DFT results

According to the study of a defect (r²SCAN, against HSE06's band edges), V on Si's site in open-framework Si (Si24) (Cmcm) has a defect formation energy at mid-gap under the most favorable growth conditions of 3.74 eV and a formation energy of the defect on its preferred site (Fermi level at midgap, most favourable chemical potentials) of 3.74 eV. At the r2SCAN meta-GGA level, Hf5CuPb3 (P6_3/mcm, no. 193) shows an elongation of the Wulff shape of 1.13, a flatness of the minimum-surface-energy crystal shape of 1, an area fraction of the dominant facet family in the Wulff shape of 51.5 %, a surface energy weighted by Wulff facet area fractions of 1.35 J/m^2, a nanoparticle formation energy (size 5 nm) of 0.054 eV/atom and a sphericity of the Wulff shape of 0.93. At the r2SCAN meta-GGA level, a dilute F solute in V3SiC2 (P63/mmc) shows a heat of solution of fluorine on the carbon sublattice of -2.09 eV, an enthalpy of solution of F substituting for C at the solubility limit of 2.10 eV and a misfit volume of substitutional fluorine on the carbon sublattice of 8.0 Å³. At the r²SCAN+U level, Rb2MnV2O7 (P4_2/mnm, no. 136) shows a shear modulus G of 16 GPa and an elastic modulus of 42 GPa. According to DD-r²SCANH with spin-orbit coupling, AgMgF3 (Pnma, no. 62) has a DD-r2SCANH minimum direct gap minus fundamental gap of 0.00 eV. According to r²SCAN+rVV10, the (211) surface plane of Cu2AuAsTe4 (I-42m, no. 121) has a specific surface energy of 0.41 J/m^2. At the r2SCAN meta-GGA level, the (010) surface plane of Mg2GaAsN4 (Pmn2_1, no. 31) shows a VBM depth below vacuum of 4.73 eV. At the a search for surface states (r²SCAN) level, OsSbTe (P21/c) (face: (1 0 0)) shows a theoretical portion of the bandgap spanned by surface states of 0.97 eV. According to RPBE, the (0001) surface plane of Ti6GaSi (P-6m2, no. 187) has a RPBE E_ads(N2, molecular) of -1.95 eV. At the r2SCAN meta-GGA level, the (101) surface plane of ScPtGe (Pnma, no. 62) shows a r2SCAN molecular adsorption energy of H2 of -0.27 eV. At the r²SCAN+rVV10 level, the (0001) surface plane of Ag2MoBr6 (P-31c, no. 163) shows an E_ads of CO (this calculation's functional) of -0.252 eV and an intramolecular bond distance in adsorbed CO of 1.138 Å. According to HSE06, as a correction to r²SCAN+rVV10, the (001) surface of Hg3BeSe4 (I-42m) has a HSE06-calculated ionization energy (IE) of 5.59 eV and a hybrid-functional (HSE06) electron affinity at the most stable facet of 4.79 eV. At the r2SCAN meta-GGA level, Ba3Sc4O9 (R-3) shows a formation enthalpy of -3.52 eV/atom. According to r2SCAN meta-GGA, interstitial F in rock-salt CrN (Fm-3m) (remark: with the framework broken) has a binding energy of a single interstitial F atom of -3.26 eV. In experiments on MgGeN2 (Pna21), the band gap is 4.28 eV (film, optical transmittance). According to DD-RSH-CAM, wurtzite-derived MgGeN2 has a theoretical E_g (DD-RSH-CAM) of 4.86 eV. At the r2SCAN meta-GGA level, HfMn2 (P63/mmc) shows a theoretical density of 10.08 g/cm3, an energy relative to the most stable decomposition products of -76 meV atom⁻¹, a cohesive energy of 4.46 eV/atom and a D(E_F) of 0.49 per eV per atom.